Calculated properties

Within r²SCAN, Ru2NiAl2 (space group I4mm) is found to have an atomic volume of 12.8 Å3/atom.
manganese mononitride (space group I4/mmm) was studied in PET-OMat-S (machine-learned potential), where its atomic volume equals 8.4 Å3/atom.
Within rigid-ion Morse (force field), cubic zirconia is found to have an atomic volume of 11.0 Å3/atom. Experiment gives it a volume of 11.34 Å³/atom (diffraction).
ZnCdSbN3 (space group Cm) was studied in r²SCAN, where its atomic volume equals 14.5 Å3/atom.
wolframite-type manganese molybdate (-2.25% biaxial strain in the (001) plane) was studied in MS-PBEl, where its atomic volume equals 11.2 Å3/atom. Experiment gives unstrained MnMoO4 (C2/m) a volume of 14.23 Å³/atom (diffraction).
Within PET-OMAD-S (machine-learned potential), Pb4Zn3Se7 (space group R3m) is found to have an atomic volume of 23.6 Å3/atom.
niobium carbide (space group P-6m2) was studied in MACE-MPA-0 (machine-learned potential), where its atomic volume equals 11.8 Å3/atom. Measurements on NbC (Fm-3m) find a volume of 11.16 Å³/atom (diffraction).
Within MACE-MPA-0 (machine-learned potential), Mn4NiC2As (space group P-6m2) (+1.6% biaxial strain in the (11-20) plane) is found to have an atomic volume of 11.0 Å3/atom.
VNi2Al (space group P4/mmm) (+2% biaxial strain in the (001) plane) was studied in GGA-PBEsol, where its atomic volume equals 11.7 Å3/atom.
Mg3ZnHg2S4Se2 (space group P1) was studied in PET-OMAD-S (machine-learned potential), where its atomic volume equals 23.8 Å3/atom.
WMo2CrC4 (space group Cm) was studied in MACE-MPA-0 (machine-learned potential), where its atomic volume equals 9.9 Å3/atom.
Within HSE, NaNbS2 (space group P-6m2) is found to have an atomic volume of 17.7 Å3/atom. Measurements on NaNbS2 (P63/mmc) find a volume of 17.81 Å³/atom (diffraction).
Within GGA-PBEsol, Ni2GeSi (space group P2_1/m) (-1% biaxial strain in the (001) plane) is found to have an atomic volume of 12.4 Å3/atom.
Within PET-OMat-S (machine-learned potential), Li3NbS3Se (space group R3m) is found to have an atomic volume of 29.0 Å3/atom.
chalcopyrite CuGaS2 (space group I-42d) was studied in LDA, where its atomic volume equals 18.1 Å3/atom. In the lab, it shows a volume of 18.75 Å³/atom (diffraction).
Ba2PtCu (space group R3m) (-2.25% biaxial strain in the (0001) plane) was studied in optB88-vdW, where its atomic volume equals 35.6 Å3/atom.